Calculated properties

Crystal & Space group & System & Theory & Mean atomic volume [Å³ per atom] & observed \\
\hline
NaCl-type BaS & - & - & r²SCAN & 33 & volume 32.58 Å³/atom (diffraction) \\
C15 ZrZn2 & Fd-3m & - & GGA-PBE & 17 & volume 16.86 Å³/atom (diffraction) \\
Ta$_{2}$RuAg & I4/mmm, no. 139 & - & r²SCAN & 16 & - \\
T2-MgAl$_{2}$C$_{2}$ & - & - & r²SCAN & 11 & volume 11.49 Å³/atom (298 K, diffraction) \\
rock-salt ScAs & Fm-3m & - & GGA-PBEsol & 20 & volume 20.39 Å³/atom (diffraction) \\
MgCaO$_{2}$ & R$\bar{3}$m, no. 166 & - & LDA+U & 11 & - \\
HgF2 & Fm-3m & -1.6% uniaxial strain along [111] & MACE-MPA-0 (machine-learned potential) & 15 & unstrained HgF2 (Fm-3m): volume 14.17 Å³/atom (diffraction) \\
GaCu & P3m1, no. 156 & - & PET-OMAD-S (machine-learned potential) & 14 & - \\
face-centered cubic Ti & - & - & EAM (force field) & 18 & Ti (P63/mmc): volume 17.66 Å³/atom (diffraction) \\
Zr$_{3}$Al & Pm$\bar{3}$m, no. 221 & 6 GPa & GGA-PBE & 20 & Zr3Al (Pm-3m) at ambient pressure: volume 21.18 Å³/atom (diffraction) \\
Al2AsSb & P-4m2 & +2% biaxial strain in the (001) plane & GGA-PBEsol & 26 & - \\
CaCN$_{2}$ & R$\bar{3}$m, no. 166 & - & WC & 14 & volume 14.54 Å³/atom (diffraction) \\
LaAgSb$_{2}$ & P4/nmm, no. 129 & - & rev-vdW-DF2 & 27 & - \\
rock-salt HfN & - & - & DFT-LDA & 11 & volume 11.53 Å³/atom (diffraction) \\
half-Heusler LiZnAs & F-43m & - & r2SCAN+rVV10 & 17 & - \\
rock-salt NaBr & - & - & PET-OMAD-S (machine-learned potential) & 26 & volume 26.64 Å³/atom (diffraction) \\
WGeSi & P4/nmm, no. 129 & - & PET-OMat-S (machine-learned potential) & 15 & - \\
VWGe$_{4}$ & P4/mmm, no. 123 & - & GGA-PBEsol & 15 & - \\
ordered AlP$_{0.5}$Sb$_{0.5}$ & P3m1, no. 156 & - & r2SCAN+D3(BJ) & 24 & - \\
KCaF3 & Pm-3m & - & GGA-PBEsol & 17 & - \\
zinc-blende Si$_{0.5}$Ge$_{0.5}$ & - & - & PET-OMAD-S (machine-learned potential) & 21 & - \\
rock-salt AgCl & Fm-3m & at 2 GPa & PET-OMAD-S (machine-learned potential) & 20 & AgCl (Fm-3m) at ambient pressure: volume 21.33 Å³/atom (diffraction) \\
TiAl$_{3}$ & Cmmm, no. 65 & - & GGA-PBEsol & 16 & - \\
LiAlSi & P4/nmm, no. 129 & - & r²SCAN & 18 & LiAlSi (F-43m): volume 17.38 Å³/atom (diffraction) \\
rutile-type PdF2 & P42/mnm & - & GGA-PBE & 14 & volume 13.87 Å³/atom (diffraction) \\
La$_{2}$O$_{2}$Te & I4/mmm, no. 139 & (001)-plane biaxial strain: +3% & GGA-PBEsol & 22 & unstrained La2O2Te (I4/mmm): volume 22.26 Å³/atom (diffraction) \\
rock-salt BaTe & - & (001)-plane biaxial strain: +1% & GGA-PBEsol & 43 & unstrained BaTe (Fm-3m): volume 42.62 Å³/atom (diffraction) \\
ordered Mg$_{0.5}$Cd$_{0.5}$ & Pmma, no. 51 & - & PET-OMAD-S (machine-learned potential) & 20 & volume 21.31 Å³/atom (diffraction) \\
TaP & Fdd2 & - & GGA-PBE & 16 & - \\
In$_{2}$NP & P$\bar{4}$m2, no. 115 & - & TPSS & 21 & - \\
IrHg2 & P4/mmm & - & GGA-PBEsol & 21 & - \\
MgZn$_{2}$SSe$_{2}$ & I$\bar{4}$m2, no. 119 & - & PBE+D4 & 23 & - \\